Relaxed structures from a DFT study of interstitial Cr in GeAsSe (Pnna)

They can include metastable forms and reference structures, such as a clean host or a free molecule. Learned potentials proposed many of the starting structures, and made any amorphous part.

A periodic cell (As16CrGe16Se16, charge +3, net moment 5 μB), relaxed in HSE06:
49
Lattice="10.1717 0 0 0 10.1885 0 0 0 11.9088" pbc="T T T"
Cr 2.603 10.16 0.042
Se 4.885 8.982 1.132
Se 7.149 1.713 1.253
As 8.105 5.938 1.449
Se 0.471 8.71 1.386
As 4.63 4.237 1.605
As 9.812 4.198 1.575
As 2.887 5.951 1.571
Se 2.005 1.791 1.675
Ge 6.162 0.13 2.672
Ge 8.567 2.589 2.948
Ge 9.101 7.638 2.901
Ge 3.882 7.726 2.938
Ge 6.374 5.187 3.049
Ge 1.143 0.052 3.079
Ge 3.644 2.687 3.226
Ge 1.23 5.129 3.211
As 7.812 9.27 4.202
Se 5.556 6.926 4.413
As 4.692 0.902 4.496
As 9.483 0.884 4.458
As 2.914 9.344 4.525
Se 7.228 3.635 4.598
Se 0.302 6.764 4.622
Se 2.164 3.643 4.784
Se 3.01 6.572 7.096
As 2.201 0.82 7.326
Se 4.888 3.42 7.283
Se 8.086 6.551 7.286
As 0.432 9.253 7.403
As 5.878 9.39 7.392
Se 9.585 3.135 7.518
As 7.551 0.967 8.007
Ge 3.906 5.061 8.666
Ge 1.527 7.485 8.67
Ge 3.99 10.154 8.791
Ge 1.226 2.4 8.95
Ge 8.889 4.999 8.855
Ge 6.733 7.622 8.91
Ge 6.147 2.643 9.114
Ge 9.266 9.956 9.343
Se 3.16 8.411 10.217
As 2.235 4.2 10.275
As 0.502 5.923 10.265
As 5.463 6.047 10.31
Se 4.605 1.486 10.52
As 7.182 4.332 10.528
Se 8.114 8.447 10.689
Se 0.3 1.178 10.82

A periodic cell (As16CrGe16Se16, net moment 2 μB), relaxed in HSE06:
49
Lattice="10.1717 0 0 0 10.1885 0 0 0 11.9088" pbc="T T T"
Se 7.311 1.706 0.987
Cr 4.836 1.503 1.334
As 4.759 4.21 1.302
Se 0.401 8.549 1.251
As 8.173 5.812 1.392
As 2.967 5.87 1.443
Se 5.238 8.995 1.393
As 9.899 4.089 1.538
Se 2.26 1.582 1.588
Ge 8.611 2.452 2.821
Ge 9.102 7.569 2.835
Ge 6.397 5.011 2.91
Ge 3.974 7.608 2.889
Ge 1.262 10.037 2.862
Ge 1.341 5.047 3.119
Ge 6.135 0.163 3.199
Ge 3.755 2.365 3.452
As 9.693 0.821 4.306
Se 5.564 6.666 4.376
As 8.01 9.195 4.35
Se 7.208 3.424 4.462
Se 0.279 6.608 4.544
As 2.7 8.94 4.506
Se 2.298 3.68 4.773
As 4.381 0.465 4.972
Se 9.756 3.516 7.25
Se 4.784 3.554 7.314
Se 2.995 6.711 7.273
Se 7.944 6.737 7.284
As 2.12 0.921 7.48
As 0.395 9.346 7.484
As 5.534 9.331 7.542
As 7.248 0.913 7.576
Ge 8.867 5.128 8.719
Ge 3.856 5.135 8.799
Ge 1.026 2.596 8.898
Ge 1.518 7.664 8.865
Ge 3.784 0.013 9.045
Ge 6.173 2.606 8.982
Ge 6.595 7.672 9.02
Ge 8.932 0.004 9.137
As 2.098 4.288 10.312
As 0.383 6.023 10.271
As 7.257 4.281 10.401
As 5.498 5.984 10.435
Se 4.53 1.736 10.514
Se 2.907 8.623 10.539
Se 9.837 1.634 10.575
Se 8.079 8.602 10.636

A periodic cell (As16CrGe16Se16, charge -2, net moment 2 μB), relaxed in HSE06:
49
Lattice="10.1717 0 0 0 10.1885 0 0 0 11.9088" pbc="T T T"
Se 6.942 2.3 0.705
As 4.663 4.285 1.089
Cr 4.647 1.614 1.155
As 8.248 5.794 1.448
As 2.875 5.979 1.381
Se 0.297 8.633 1.425
Se 5.278 9.185 1.405
As 9.831 3.958 1.642
Se 2.111 1.603 1.684
Ge 6.34 4.967 2.748
Ge 8.355 2.135 2.786
Ge 3.964 7.701 2.798
Ge 9.105 7.503 3.01
Ge 1.367 4.997 3.073
Ge 1.193 10.078 3.069
Ge 6.392 0.231 3.236
Ge 3.881 2.346 3.387
Se 5.534 6.648 4.23
Se 7.042 3.428 4.383
As 2.819 8.999 4.534
As 9.631 0.693 4.613
Se 0.416 6.543 4.59
As 8.002 9.017 4.597
Se 2.542 3.766 4.718
As 4.523 0.514 4.93
Se 9.831 3.545 7.188
Se 8.05 6.83 7.229
As 2.083 0.864 7.421
Se 4.868 3.607 7.354
Se 3.069 6.688 7.403
As 7.247 0.885 7.546
As 0.409 9.252 7.465
As 5.536 9.307 7.494
Ge 8.898 5.156 8.659
Ge 1.027 2.558 8.855
Ge 3.892 5.08 8.925
Ge 6.226 2.576 9.003
Ge 1.54 7.645 8.963
Ge 6.586 7.615 8.982
Ge 3.767 10.18 8.989
Ge 8.928 10.138 9.082
As 0.397 5.963 10.303
Se 4.46 1.764 10.433
As 2.086 4.201 10.36
As 7.37 4.233 10.415
Se 9.797 1.609 10.511
As 5.577 5.913 10.54
Se 8.061 8.591 10.609
Se 2.968 8.652 10.592

A periodic cell (As16CrGe16Se16, charge -3, net moment 5 μB), relaxed in HSE06:
49
Lattice="10.1717 0 0 0 10.1885 0 0 0 11.9088" pbc="T T T"
Se 6.889 2.265 0.702
Cr 4.576 1.464 1.027
As 4.535 4.394 1.023
As 2.84 6.171 1.333
As 8.263 5.798 1.428
Se 5.408 9.081 1.447
Se 0.21 8.721 1.471
Se 2.074 1.577 1.728
As 9.806 3.931 1.667
Ge 6.287 4.99 2.651
Ge 8.211 2.032 2.811
Ge 4 7.731 2.834
Ge 1.395 5.032 2.992
Ge 9.089 7.488 3.026
Ge 1.166 10.096 3.152
Ge 6.424 0.136 3.325
Ge 3.991 2.417 3.289
Se 5.517 6.593 4.248
Se 6.908 3.437 4.327
Se 2.614 3.833 4.63
Se 0.461 6.551 4.555
As 2.866 9.03 4.568
As 9.576 0.647 4.715
As 7.988 8.937 4.671
As 4.54 0.587 4.943
Se 9.825 3.571 7.229
Se 8.113 6.854 7.224
As 2.083 0.873 7.384
Se 4.915 3.7 7.394
As 0.426 9.252 7.417
As 5.586 9.335 7.382
As 7.271 0.931 7.502
Se 3.094 6.68 7.476
Ge 8.892 5.194 8.704
Ge 1.038 2.545 8.852
Ge 3.805 10.147 8.893
Ge 6.259 2.59 8.999
Ge 3.914 5.09 9.033
Ge 6.507 7.574 8.954
Ge 1.536 7.666 9.005
Ge 8.924 10.12 9.03
As 0.41 5.953 10.349
Se 4.45 1.745 10.35
As 2.074 4.17 10.389
Se 9.833 1.548 10.493
As 7.399 4.202 10.461
Se 8.059 8.581 10.558
Se 3.051 8.67 10.581
As 5.574 5.835 10.732

A periodic cell (As16CrGe16Se16, charge -3, net moment 3 μB), relaxed in HSE06 with forces of up to 0.11 eV/Å left:
49
Lattice="10.1717 0 0 0 10.1885 0 0 0 11.9088" pbc="T T T"
Se 6.878 2.295 0.675
As 4.516 4.377 1.028
Cr 4.641 1.405 1.053
As 2.825 6.166 1.344
As 8.261 5.803 1.425
Se 5.406 9.037 1.449
Se 0.21 8.714 1.475
Se 2.1 1.556 1.682
As 9.802 3.932 1.653
Ge 6.285 4.982 2.644
Ge 8.226 2.012 2.773
Ge 3.991 7.702 2.852
Ge 1.384 5.017 2.999
Ge 9.085 7.485 3.034
Ge 1.165 10.107 3.144
Ge 6.408 0.138 3.3
Ge 3.987 2.402 3.276
Se 6.926 3.418 4.309
Se 5.511 6.568 4.264
Se 2.61 3.813 4.631
Se 0.446 6.529 4.568
As 2.851 9.029 4.564
As 9.589 0.667 4.713
As 7.991 8.965 4.661
As 4.528 0.576 4.928
Se 9.821 3.581 7.228
Se 8.13 6.875 7.211
As 2.089 0.888 7.394
Se 4.922 3.7 7.399
As 0.435 9.252 7.437
As 5.585 9.349 7.393
As 7.27 0.948 7.505
Se 3.106 6.68 7.472
Ge 8.886 5.209 8.7
Ge 1.028 2.554 8.855
Ge 6.511 7.575 8.946
Ge 3.813 10.179 8.904
Ge 6.254 2.591 9.015
Ge 3.916 5.089 9.039
Ge 1.553 7.666 8.998
Ge 8.921 10.128 9.036
As 0.417 5.975 10.344
Se 4.45 1.755 10.395
As 2.067 4.176 10.39
Se 9.826 1.56 10.502
As 7.398 4.214 10.469
Se 8.045 8.593 10.56
Se 3.04 8.692 10.575
As 5.566 5.838 10.747

A periodic cell (As16CrGe16Se16, charge -1, net moment 3 μB), relaxed in HSE06:
49
Lattice="10.1717 0 0 0 10.1885 0 0 0 11.9088" pbc="T T T"
Se 6.999 2.195 0.738
Cr 4.607 1.667 1.123
As 4.629 4.323 1.052
As 2.807 5.95 1.361
Se 0.357 8.564 1.403
Se 5.255 9.23 1.403
As 8.3 5.684 1.493
Se 2.116 1.646 1.632
As 9.752 3.764 1.817
Ge 6.272 5.031 2.717
Ge 3.902 7.719 2.768
Ge 8.039 2.046 2.912
Ge 9.212 7.407 3.005
Ge 1.215 10.12 2.974
Ge 1.388 4.874 3.11
Ge 6.415 0.025 3.329
Ge 4.131 2.379 3.436
Se 5.494 6.704 4.202
Se 6.707 3.413 4.404
As 9.566 0.685 4.458
As 2.79 9.04 4.511
Se 0.506 6.484 4.611
As 8.091 8.902 4.59
Se 2.67 3.72 4.729
As 4.564 0.484 4.958
Se 9.826 3.546 7.18
Se 8.04 6.815 7.238
Se 4.869 3.652 7.349
As 2.115 0.892 7.426
Se 3.087 6.748 7.369
As 0.411 9.302 7.479
As 5.557 9.314 7.528
As 7.246 0.913 7.566
Ge 8.911 5.155 8.653
Ge 1.047 2.588 8.845
Ge 3.907 5.147 8.898
Ge 1.547 7.675 8.925
Ge 3.781 0.001 9.001
Ge 6.219 2.621 8.997
Ge 6.636 7.656 9.005
Ge 8.945 0.005 9.106
As 2.096 4.256 10.32
As 0.397 6.01 10.273
Se 4.43 1.812 10.418
As 7.369 4.277 10.399
Se 9.826 1.665 10.521
As 5.591 5.972 10.512
Se 8.114 8.618 10.626
Se 2.921 8.688 10.588

A periodic cell (As16CrGe16Se16, charge +6, net moment 2 μB), relaxed in HSE06:
49
Lattice="10.1717 0 0 0 10.1885 0 0 0 11.9088" pbc="T T T"
Se 5.121 8.916 1.111
Cr 4.735 1.321 1.19
Se 7.321 1.356 1.159
Se 0.57 8.524 1.262
As 9.84 4.1 1.522
As 2.946 5.777 1.472
As 8.163 5.87 1.454
Se 2.26 1.704 1.565
As 4.689 4.056 1.776
Ge 6.514 9.953 2.736
Ge 3.925 7.608 2.844
Ge 8.626 2.495 2.921
Ge 9.264 7.554 2.852
Ge 1.312 10.099 2.851
Ge 6.498 5.096 3.088
Ge 1.261 5.028 3.173
Ge 3.554 2.649 3.407
As 4.772 0.734 4.315
As 9.734 0.808 4.316
As 8.111 9.128 4.341
Se 5.557 6.817 4.372
As 2.964 9.222 4.424
Se 7.235 3.436 4.564
Se 0.37 6.646 4.612
Se 2.063 3.604 4.89
Se 2.789 6.582 6.882
Se 7.938 6.559 7.157
As 2.094 0.899 7.364
Se 4.895 3.393 7.393
As 0.326 9.341 7.436
As 5.955 9.945 7.392
Se 9.078 2.978 7.642
Ge 3.635 5.086 8.444
Ge 1.482 7.529 8.594
Ge 6.679 7.898 8.641
As 7.564 1.268 8.661
Ge 3.902 0.07 8.856
Ge 8.582 5.12 8.914
Ge 0.999 2.393 9.013
Ge 5.929 2.935 9.477
Ge 9.35 9.915 9.542
As 5.111 6.449 9.875
As 2.048 4.279 10.169
As 0.338 6.013 10.174
Se 3.12 8.428 10.206
Se 4.221 1.739 10.629
Se 7.959 8.4 10.624
As 6.848 4.818 10.717
Se 0.249 1.23 10.938

A periodic cell (As16CrGe16Se16, charge +3, net moment 3 μB), relaxed in HSE06:
49
Lattice="10.1717 0 0 0 10.1885 0 0 0 11.9088" pbc="T T T"
Cr 2.673 10.17 0.021
Se 4.864 9.006 1.108
Se 7.14 1.74 1.25
Se 0.648 8.811 1.336
As 8.194 5.944 1.394
Se 2.121 1.812 1.645
As 9.86 4.173 1.552
As 4.718 4.266 1.602
As 2.94 5.942 1.56
Ge 6.196 0.125 2.656
Ge 9.222 7.636 2.833
Ge 8.578 2.609 2.935
Ge 3.874 7.739 2.947
Ge 6.458 5.246 3.039
Ge 1.226 0.124 3.083
Ge 3.755 2.703 3.228
Ge 1.288 5.094 3.184
As 7.905 9.252 4.124
As 9.522 0.907 4.427
Se 5.599 6.977 4.386
As 4.769 0.898 4.512
Se 7.282 3.693 4.596
Se 0.378 6.774 4.572
As 2.957 9.377 4.555
Se 2.211 3.605 4.76
Se 2.959 6.545 7.16
As 2.12 0.799 7.298
Se 7.987 6.498 7.342
Se 4.81 3.369 7.416
As 0.349 9.243 7.401
Se 9.675 3.235 7.517
As 5.79 9.302 7.501
As 7.435 0.926 7.812
Ge 1.409 7.463 8.68
Ge 3.863 5.069 8.76
Ge 3.862 10.092 8.768
Ge 1.228 2.437 8.936
Ge 8.846 4.956 8.892
Ge 6.701 7.587 9.007
Ge 6.174 2.533 9.146
Ge 9.135 10.035 9.277
Se 3.072 8.373 10.234
As 2.168 4.227 10.335
As 0.425 5.937 10.318
As 5.439 6.009 10.399
Se 4.246 1.514 10.485
As 7.139 4.267 10.58
Se 8.143 8.454 10.69
Se 0.324 1.147 10.784

A periodic cell (As16CrGe16Se16, charge +2, net moment 4 μB), relaxed in DD-RSH-CAM:
49
Lattice="10.1717 0 0 0 10.1885 0 0 0 11.9088" pbc="T T T"
Cr 4.794 1.255 0.931
Se 7.379 1.286 1.311
Se 0.504 8.53 1.277
Se 5.318 8.768 1.298
Se 2.272 1.629 1.473
As 9.806 4.133 1.542
As 2.988 5.823 1.532
As 8.096 5.878 1.473
As 4.697 4.083 1.766
Ge 1.317 10.091 2.844
Ge 9.209 7.572 2.889
Ge 8.658 2.514 2.989
Ge 3.987 7.597 2.957
Ge 6.421 10.046 2.985
Ge 6.457 5.096 3.149
Ge 1.269 5.043 3.169
Ge 3.564 2.568 3.329
As 9.789 0.83 4.385
Se 5.562 6.776 4.536
As 2.924 9.208 4.483
As 8.142 9.159 4.453
As 4.695 0.769 4.575
Se 7.262 3.461 4.631
Se 0.37 6.653 4.617
Se 2.041 3.529 4.809
Se 4.767 3.618 7.173
Se 2.895 6.745 7.235
Se 9.698 3.496 7.301
Se 7.954 6.711 7.282
As 2.047 0.9 7.452
As 7.255 0.914 7.527
As 0.328 9.317 7.492
As 5.517 9.348 7.49
Ge 3.792 5.137 8.694
Ge 6.157 2.667 8.835
Ge 8.859 5.135 8.767
Ge 0.991 2.573 8.927
Ge 1.482 7.676 8.895
Ge 6.565 7.674 8.948
Ge 3.749 0.008 8.975
Ge 8.892 0.022 9.149
Se 4.441 1.849 10.326
As 2.101 4.284 10.297
As 0.379 6.02 10.317
As 5.415 6.007 10.331
As 7.161 4.292 10.368
Se 2.915 8.657 10.535
Se 9.824 1.6 10.627
Se 7.963 8.625 10.613

A periodic cell (As16CrGe16Se16, charge +1, net moment 5 μB), relaxed in DD-RSH-CAM:
49
Lattice="10.1717 0 0 0 10.1885 0 0 0 11.9088" pbc="T T T"
Cr 4.31 0.151 0.454
Se 0.422 8.538 1.326
Se 2.226 1.546 1.373
Se 7.198 1.507 1.373
Se 5.634 8.401 1.477
As 4.734 4.166 1.621
As 9.802 4.168 1.584
As 2.995 5.885 1.584
As 8.081 5.897 1.584
Ge 1.292 10.115 2.836
Ge 6.421 10.121 2.94
Ge 8.668 2.5 2.981
Ge 9.188 7.588 2.99
Ge 3.637 2.512 3.064
Ge 4.05 7.526 3.073
Ge 1.296 5.042 3.178
Ge 6.401 5.057 3.206
As 9.809 0.863 4.413
As 2.949 9.244 4.438
As 4.694 0.805 4.481
As 8.122 9.249 4.471
Se 2.159 3.437 4.662
Se 7.295 3.449 4.663
Se 0.415 6.647 4.656
Se 5.487 6.62 4.716
Se 4.741 3.623 7.226
Se 9.761 3.586 7.285
Se 2.897 6.776 7.265
Se 7.99 6.787 7.303
As 2.043 0.97 7.44
As 7.256 0.969 7.512
As 0.341 9.373 7.51
As 5.517 9.405 7.469
Ge 3.795 5.171 8.733
Ge 8.88 5.185 8.771
Ge 1.001 2.634 8.935
Ge 6.164 2.69 8.869
Ge 1.474 7.712 8.909
Ge 6.566 7.737 8.947
Ge 3.763 0.109 8.955
Ge 8.88 0.081 9.143
As 2.107 4.326 10.338
As 5.443 6.056 10.337
Se 4.498 1.856 10.399
As 7.187 4.34 10.371
As 0.383 6.062 10.351
Se 2.968 8.71 10.517
Se 9.779 1.686 10.609
Se 7.949 8.697 10.618

A periodic cell (As16CrGe16Se16, charge -1, net moment 5 μB), relaxed in DD-RSH-CAM with forces of up to 0.14 eV/Å left:
49
Lattice="10.1717 0 0 0 10.1885 0 0 0 11.9088" pbc="T T T"
Se 7.053 2.355 0.798
Cr 4.87 0.925 0.939
Se 0.297 8.551 1.422
Se 2.183 1.51 1.477
Se 5.547 8.597 1.473
As 4.544 4.225 1.55
As 8.127 5.786 1.592
As 9.793 4.016 1.724
As 2.834 5.975 1.654
Ge 8.335 2.261 2.796
Ge 6.58 0.06 3.027
Ge 4.028 7.619 3.03
Ge 1.214 10.096 2.952
Ge 3.649 2.51 3.115
Ge 6.316 4.999 3.081
Ge 9.089 7.522 3.077
Ge 1.248 5.008 3.272
As 9.633 0.793 4.441
As 2.929 9.241 4.497
As 4.675 0.774 4.554
Se 7.115 3.346 4.553
Se 5.461 6.581 4.62
Se 0.355 6.62 4.728
As 8.056 9.084 4.672
Se 2.273 3.504 4.758
Se 9.802 3.513 7.22
Se 4.821 3.604 7.208
Se 8.085 6.828 7.215
Se 2.966 6.749 7.259
As 2.102 0.889 7.415
As 7.277 0.929 7.509
As 0.389 9.312 7.485
As 5.552 9.359 7.459
Ge 3.858 5.133 8.719
Ge 8.906 5.156 8.671
Ge 1.053 2.573 8.877
Ge 6.178 2.636 8.896
Ge 1.534 7.676 8.914
Ge 6.637 7.68 8.903
Ge 3.785 0.008 8.965
Ge 8.928 0.032 9.115
As 2.145 4.272 10.29
As 0.416 6 10.285
As 5.509 6.022 10.319
Se 4.471 1.786 10.364
As 7.266 4.304 10.357
Se 9.828 1.655 10.562
Se 7.998 8.65 10.598
Se 2.959 8.666 10.553

A periodic cell (As16CrGe16Se16, charge -2, net moment 4 μB), relaxed in DD-RSH-CAM:
49
Lattice="10.1717 0 0 0 10.1885 0 0 0 11.9088" pbc="T T T"
Se 7.046 2.22 0.733
Cr 4.684 1.409 1.005
As 4.536 4.39 1.07
As 2.805 6.095 1.385
Se 0.259 8.621 1.403
As 8.272 5.696 1.474
Se 5.422 9.01 1.485
Se 2.145 1.561 1.651
As 9.769 3.8 1.772
Ge 6.253 5.004 2.716
Ge 8.091 2.07 2.898
Ge 3.971 7.687 2.876
Ge 9.129 7.44 3.005
Ge 1.209 10.069 3.018
Ge 1.376 4.947 3.076
Ge 4.015 2.405 3.297
Ge 6.395 0.075 3.374
Se 5.499 6.6 4.317
Se 6.851 3.452 4.423
As 9.574 0.7 4.481
Se 0.453 6.522 4.59
As 8.062 8.939 4.642
As 2.805 9.013 4.573
Se 2.617 3.753 4.686
As 4.502 0.54 4.963
Se 9.811 3.576 7.207
Se 8.078 6.88 7.233
Se 4.894 3.729 7.346
As 2.076 0.906 7.389
Se 3.109 6.718 7.404
As 5.583 9.354 7.383
As 7.28 0.943 7.499
As 0.408 9.274 7.47
Ge 8.886 5.209 8.666
Ge 3.808 0 8.884
Ge 1.028 2.584 8.853
Ge 6.252 2.636 8.95
Ge 1.573 7.68 8.939
Ge 3.919 5.136 8.984
Ge 6.523 7.632 8.989
Ge 8.919 10.163 9.086
Se 4.453 1.789 10.332
As 0.4 6.029 10.296
As 2.066 4.24 10.358
As 7.395 4.247 10.422
Se 9.833 1.614 10.517
Se 3.001 8.713 10.547
Se 8.055 8.624 10.611
As 5.577 5.883 10.683

A periodic cell (As16CrGe16Se16, charge -3, net moment 3 μB), relaxed in DD-RSH-CAM:
49
Lattice="10.1717 0 0 0 10.1885 0 0 0 11.9088" pbc="T T T"
Se 6.916 2.298 0.685
Cr 4.653 1.356 1.049
As 4.534 4.373 1.048
As 8.247 5.808 1.425
As 2.829 6.138 1.378
Se 0.221 8.708 1.458
Se 5.435 8.978 1.459
As 9.812 3.952 1.627
Se 2.116 1.551 1.703
Ge 6.299 4.96 2.675
Ge 8.316 2.075 2.758
Ge 4.01 7.681 2.881
Ge 1.362 5.024 3.032
Ge 9.066 7.513 3.025
Ge 1.187 10.081 3.132
Ge 6.405 0.178 3.279
Ge 3.947 2.451 3.306
Se 7.013 3.42 4.33
Se 5.519 6.537 4.3
Se 0.406 6.551 4.573
As 2.854 9.007 4.585
As 9.614 0.688 4.679
Se 2.518 3.792 4.681
As 7.988 9.004 4.661
As 4.52 0.569 4.929
Se 9.808 3.579 7.221
Se 8.118 6.899 7.208
As 2.067 0.884 7.38
Se 4.919 3.71 7.379
As 0.419 9.242 7.437
As 5.579 9.351 7.364
As 7.277 0.937 7.497
Se 3.101 6.68 7.455
Ge 8.871 5.218 8.683
Ge 1.016 2.557 8.852
Ge 3.803 10.174 8.879
Ge 6.259 2.599 8.992
Ge 3.909 5.09 9.028
Ge 6.494 7.581 8.951
Ge 1.554 7.663 8.988
Ge 8.915 10.118 9.049
As 0.403 5.981 10.336
Se 4.454 1.751 10.356
As 2.057 4.184 10.39
Se 9.823 1.556 10.505
As 7.401 4.213 10.465
Se 8.032 8.592 10.579
Se 3.048 8.685 10.561
As 5.559 5.825 10.744

A periodic cell (As16CrGe16Se16, charge +4), relaxed in DD-RSH-CAM:
49
Lattice="10.1717 0 0 0 10.1885 0 0 0 11.9088" pbc="T T T"
Cr 3.858 0.039 0.204
Se 2.315 1.429 1.312
Se 7.173 1.584 1.31
Se 0.473 8.512 1.292
Se 5.296 8.701 1.284
As 9.786 4.163 1.541
As 2.956 5.88 1.548
As 8.077 5.897 1.495
As 4.709 4.182 1.578
Ge 6.361 0.038 2.869
Ge 9.191 7.555 2.922
Ge 1.25 10.062 2.867
Ge 8.617 2.538 2.952
Ge 3.72 2.546 3.107
Ge 1.258 5.034 3.148
Ge 6.403 5.077 3.126
Ge 3.906 7.548 3.074
As 8.051 9.222 4.343
As 9.726 0.854 4.361
As 4.705 0.817 4.518
Se 5.577 6.787 4.536
As 2.909 9.269 4.495
Se 2.071 3.335 4.575
Se 7.261 3.502 4.639
Se 0.391 6.639 4.63
Se 9.782 3.528 7.303
Se 7.985 6.688 7.269
Se 4.623 3.458 7.353
Se 2.98 6.802 7.353
As 5.579 9.333 7.429
As 7.319 0.905 7.513
As 2.062 0.952 7.453
As 0.314 9.381 7.499
Ge 6.312 2.715 8.79
Ge 3.793 5.128 8.822
Ge 8.883 5.127 8.772
Ge 1.306 7.577 8.782
Ge 3.813 0.02 8.879
Ge 6.615 7.673 8.929
Ge 1 2.587 8.979
Ge 8.898 0.038 9.197
As 2.1 4.279 10.396
As 7.184 4.309 10.429
As 0.376 6.012 10.407
As 5.463 6.041 10.361
Se 4.582 1.578 10.548
Se 7.992 8.603 10.621
Se 3.054 8.679 10.57
Se 9.797 1.636 10.66

A periodic cell (As16CrGe16Se16, charge +4, net moment 2 μB), relaxed in DD-RSH-CAM:
49
Lattice="10.1717 0 0 0 10.1885 0 0 0 11.9088" pbc="T T T"
Cr 4.741 0.162 0.215
Se 7.182 1.245 1.25
Se 2.472 1.34 1.217
Se 0.665 8.328 1.364
As 9.7 4.124 1.458
As 8.024 5.909 1.5
As 4.662 4.248 1.578
Se 5.461 8.327 1.581
As 2.878 5.875 1.894
Ge 8.565 2.447 2.844
Ge 1.381 10.082 2.774
Ge 9.209 7.515 2.939
Ge 3.675 2.477 2.98
Ge 6.433 10.014 2.993
Ge 1.075 4.836 3.228
Ge 6.37 5.084 3.162
Ge 3.97 7.538 3.322
As 9.825 0.87 4.257
As 8.21 9.191 4.437
As 4.742 0.85 4.498
Se 7.207 3.368 4.538
Se 2.086 3.228 4.59
As 2.927 9.353 4.556
Se 0.304 6.492 4.674
Se 5.533 6.586 4.792
Se 4.68 3.555 7.148
Se 2.736 6.739 7.21
Se 8.121 6.852 7.324
As 5.569 9.527 7.293
Se 9.734 3.597 7.396
As 1.921 0.982 7.492
As 7.342 1.067 7.477
As 0.256 9.347 7.631
Ge 3.585 5.064 8.582
Ge 3.786 0.113 8.806
Ge 6.174 2.748 8.81
Ge 6.559 7.86 8.778
Ge 8.89 5.236 8.86
Ge 1.454 7.693 8.969
Ge 0.939 2.612 9.07
Ge 8.793 0.124 9.242
As 5.387 6.071 9.95
Se 4.444 1.881 10.297
As 2.108 4.322 10.406
As 7.115 4.393 10.38
Se 3.244 8.588 10.393
As 0.397 6.073 10.467
Se 9.718 1.671 10.746
Se 7.603 8.842 10.671

A periodic cell (As16CrGe16Se16, charge -4), relaxed in DD-RSH-CAM with forces of up to 0.11 eV/Å left:
49
Lattice="10.1717 0 0 0 10.1885 0 0 0 11.9088" pbc="T T T"
Se 6.898 2.38 0.653
As 4.603 4.326 1.032
Cr 4.625 1.628 1.104
As 2.867 6.12 1.333
As 8.245 5.896 1.367
Se 5.264 9.183 1.374
As 9.876 4.087 1.507
Se 0.242 8.742 1.483
Se 2.051 1.587 1.782
Ge 8.582 2.09 2.644
Ge 6.394 4.924 2.643
Ge 4.019 7.726 2.801
Ge 1.365 5.093 2.998
Ge 9.016 7.581 3.013
Ge 6.313 0.391 3.136
Ge 1.159 10.081 3.213
Ge 3.841 2.407 3.366
Se 5.575 6.582 4.18
Se 7.215 3.414 4.259
Se 0.368 6.584 4.542
As 2.873 8.982 4.575
As 7.872 9.107 4.577
Se 2.487 3.88 4.689
As 9.626 0.668 4.812
As 4.498 0.573 4.932
Se 8.21 6.968 7.117
Se 9.813 3.556 7.234
As 2.103 0.863 7.423
As 0.437 9.225 7.368
As 5.559 9.288 7.441
As 7.239 0.897 7.525
Se 4.947 3.649 7.465
Se 3.124 6.624 7.534
Ge 8.808 5.222 8.671
Ge 1.002 2.523 8.857
Ge 6.53 7.45 8.884
Ge 1.503 7.624 9.006
Ge 3.786 10.107 8.951
Ge 8.924 10.054 9
Ge 6.256 2.517 9.089
Ge 3.9 5.018 9.103
Se 4.454 1.657 10.442
As 2.025 4.124 10.425
As 0.38 5.92 10.352
Se 9.83 1.467 10.495
Se 8.03 8.525 10.519
As 7.405 4.116 10.571
Se 2.992 8.629 10.611
As 5.539 5.712 10.858

A periodic cell (As16CrGe16Se16, charge -4, net moment 4 μB), relaxed in DD-RSH-CAM:
49
Lattice="10.1717 0 0 0 10.1885 0 0 0 11.9088" pbc="T T T"
Se 6.845 2.209 0.678
Cr 4.583 1.262 1.049
As 4.553 4.337 1.013
As 2.851 6.146 1.348
As 9.774 4.135 1.397
As 8.165 5.957 1.37
Se 5.466 8.972 1.481
Se 0.166 8.775 1.553
Se 2.059 1.508 1.766
Ge 8.496 2.074 2.564
Ge 6.335 4.932 2.642
Ge 1.308 5.042 2.929
Ge 4.025 7.667 2.872
Ge 9.011 7.532 3.073
Ge 6.486 0.227 3.266
Ge 3.861 2.497 3.292
Ge 1.139 10.073 3.285
Se 7.198 3.407 4.216
Se 5.489 6.458 4.281
Se 0.386 6.512 4.539
Se 2.331 3.755 4.643
As 2.922 9.002 4.602
As 7.888 8.94 4.737
As 4.538 0.619 4.866
As 9.572 0.578 4.928
Se 8.221 6.907 7.197
As 0.44 9.333 7.22
Se 9.784 3.599 7.307
As 2.129 0.923 7.384
Se 4.985 3.793 7.405
As 5.581 9.351 7.361
As 7.236 0.976 7.502
Se 3.054 6.715 7.538
Ge 8.904 5.268 8.8
Ge 1.034 2.542 8.864
Ge 6.505 7.533 8.887
Ge 3.809 10.12 8.898
Ge 8.949 10.106 8.926
Ge 6.255 2.623 9.025
Ge 3.9 5.114 9.059
Ge 1.453 7.74 9.069
Se 4.418 1.753 10.325
As 2.097 4.124 10.409
Se 9.871 1.457 10.48
As 7.402 4.204 10.53
As 0.466 5.929 10.462
Se 8.066 8.589 10.477
Se 3.125 8.66 10.622
As 5.539 5.79 10.821
